{"formula": "Al2NP", "sg": "P3m1", "case": "at 2.5 GPa", "xc": "vdW-DF3-opt1", "atomic volume [A^3/atom]": 14.9}
{"formula": "OsSi2", "sg": "Fm-3m, #225", "xc": "hybrid DFT (HSE06)", "atomic volume [A^3/atom]": 15.1}
{"formula": "Hf3Ba3Sb2P4", "sg": "P-1, #2", "xc": "DFT (r2SCAN)", "atomic volume [A^3/atom]": 27.1}
{"formula": "AgBiF4", "sg": "I41/amd", "xc": "hybrid DFT (HSE06)", "atomic volume [A^3/atom]": 15.5}
{"formula": "ZrRb2Br6", "sg": "I4/m, #87", "xc": "PET-OMat-S (machine-learned potential)", "atomic volume [A^3/atom]": 37.6}
{"formula": "Pd2Nb", "sg": "Immm, #71", "xc": "DFT (LDA)", "atomic volume [A^3/atom]": 14.9}
{"formula": "TaCo2", "sg": "Cmmm", "xc": "hybrid DFT (HSE06)", "atomic volume [A^3/atom]": 12.3, "observed": "TaCo2 (Fd-3m): volume = 12.59 Å³/atom (diffraction)"}
{"formula": "ordered In0.2Ga0.8P0.4Sb0.6", "sg": "R3m, #160", "xc": "DFT (PBEsol)", "atomic volume [A^3/atom]": 26.1}
{"formula": "CdHg3S4", "sg": "I-42m", "xc": "PET-OMat-S+D3(BJ) (machine-learned potential)", "atomic volume [A^3/atom]": 25.8}
{"formula": "Zn2SiO4", "sg": "I-42m", "xc": "rigid-ion Morse (force field)", "atomic volume [A^3/atom]": 12.3, "observed": "Zn2SiO4 (R-3): volume = 12.42 Å³/atom (diffraction)"}
{"formula": "NaMg2AlS4", "sg": "I-42m", "xc": "DFT (r2SCAN)", "atomic volume [A^3/atom]": 22.7}
{"formula": "CdAg6Al", "sg": "P4/mmm", "xc": "DFT (PBEsol)", "atomic volume [A^3/atom]": 16.8}